Computed values

With PBE0@PBE, we obtain for MgZn5O6 [P3m1] (+2% biaxial strain in the (0001) plane, other dimensions held) a calculated band-gap energy of 3.34 eV.
Calculations on ordered AlAs₀.₅P₀.₅ [P3m1] with PBE0 yield a calculated band-gap energy of 3.09 eV.
Calculations on InNbO₄ (indium niobate) [Pban] with DFT-PBE yield a calculated band-gap energy of 2.15 eV.
With HSE06@PBE, we obtain for NaLiTa₂O₆ [Cmmm] a calculated band-gap energy of 4.11 eV.
Calculations on CdSnO3 [Pnma] (+2.25% uniaxial strain along [010], other dimensions held) with DFT-PBE yield a calculated band-gap energy of 0.50 eV. Measurements on unstrained CdSnO3 (Pnma) find a band gap of 3.0 eV (powder).
With rSCAN, we obtain for Ti₃CN₂ [P2₁/m] a calculated band-gap energy of 0.00 eV.
Calculations on InAlSb2 [P-4m2] with GW (G0W0@LDA) yield a calculated band-gap energy of 0.87 eV.
Calculations on tetragonal barium titanium oxide (at 2.5 GPa) with DFT-HSE06 yield a calculated band-gap energy of 3.23 eV. Measurements on BaTiO3 (tetragonal, P4mm) at ambient pressure find a band gap of 3.3 eV.
With HSE03, we obtain for ReSeTe [P3̄m1] a calculated band-gap energy of 0.00 eV.
With DFT-HSE06, we obtain for ordered PbS₀.₅Se₀.₅ [P4/nmm] (+0.75% (001) biaxial strain) a calculated band-gap energy of 0.90 eV. In the lab, unstrained PbS0.5Se0.5 (alloy, Fm-3m) shows a band gap of 0.33 eV (300 K).
With GW (G0W0@LDA), we obtain for AgNbO3 [Pm-3m] a calculated band-gap energy of 2.48 eV. In experiments on AgNbO3 (Pbcm), the band gap is 2.8 eV (polycrystal, UV-vis absorption).
With DFT-PBE, we obtain for vacancy-ordered double perovskite potassium hexachlorotitanate (+1.6% strain along the [110] axis, no transverse cell relaxation) a calculated band-gap energy of 2.10 eV.